First-principles data

compound & space group & method & result & experimental value \\
\hline
Cu3Au-type InLa$_3$ & - & r2SCAN & density 6.73 g/cm³; energy above competing phases 6 meV/atom; cohesive energy 3.93 eV/atom; states at Fermi level 1.19 per eV per atom & - \\
Pt$_3$LiB & P-62m, no. 189 & PBEsol & volume 14 Å³/atom & volume = 13.63 Å³/atom (diffraction) \\